Simulation summary

Measurements on Cr3B4 (Immm) find a volume of 8.20 Å³/atom (diffraction). We ran PBE0 on orthorhombic Cr3B4 (Immm) and found that its volume is 8.5 Å³/atom.
As measured, HfMn2 (P63/mmc) has a formation enthalpy of -61 kJ/mol (give or take 0.021, by direct synthesis calorimetry). When C14 Laves phase HfMn2 is calculated with LAK, the formation energy is -0.13 eV/atom.